Task: estimate the r²SCAN result for 1T-VSe2 [P-3m1].
Answer: calculated E_g 0.00 eV

Task: estimate the HSE06 result for Au1 Li1 O2 [C2/m, #12].
Answer: calculated E_g 3.04 eV

Task: estimate the HSE06 result for Bi1 Br6 Cs1 Na2 [R3, #146] ((0001) biaxial strain, ε = -2.4%).
Answer: calculated E_g 4.48 eV

Task: estimate the PBEsol result for C54 titanium disilicide ((001) biaxial strain, ε = -2.4%).
Answer: calculated E_g 0.00 eV
Experimentally, unstrained TiSi2 (Fddd) has a band gap of 0 eV (a metal, no gap).

Q: What does HISS give for As4 Hg1 In4 Te1 [R3m, #160]?
A: The calculated E_g is 0.40 eV.

Q: What does HISS+SOC give for Au1 B1 Ca2 [R3m, #160] (at the lattice parameters of Ca2IrB)?
A: The calculated E_g is 0.00 eV.

Task: estimate the HSE06 result for O8 P2 Pb1 Zr1 [P-3m1, #164] (at the lattice parameters of BaZrP2O8).
Answer: calculated E_g 5.47 eV

Task: estimate the rVV10 result for S2 Sn1 Te2 Zr1 [P3m1, #156] (uniaxial [11-20] strain of +0.75%).
Answer: calculated E_g 0.00 eV

Task: estimate the AM05 result for In8P3As4Sb [Pm].
Answer: calculated E_g 0.00 eV

Task: estimate the DSH result for Al2 B2 In1 N5 [Imm2, #44] (uniaxial [001] strain of +3%).
Answer: calculated E_g 3.93 eV

Task: estimate the GW (G0W0 from HSE06) result for Na1 S2 Tl1 Zn1 [C2/m, #12].
Answer: calculated E_g 2.45 eV

Q: What does evGW0@r2SCAN give for Ge2 La1 O7 Sc1 [C2, #5]?
A: The calculated E_g is 6.61 eV.

Task: estimate the HSE06 result for ordered Ge0.75Si0.25 [P-4m2, #115] (uniaxial [001] strain of -1.5%).
Answer: calculated E_g 0.88 eV

Task: estimate the PBEsol+DMFT result for Au1 Ti1 W1 [P-3m1, #164].
Answer: calculated E_g 0.00 eV

Task: estimate the HSE06 result for Al1 In2 N4 Y1 [Cmmm, #65].
Answer: calculated E_g 1.44 eV

Q: What does HSEsol give for Al2 Br6 Pb1 [R3, #146] (at the lattice parameters of Ga2PbBr6)?
A: The calculated E_g is 3.17 eV.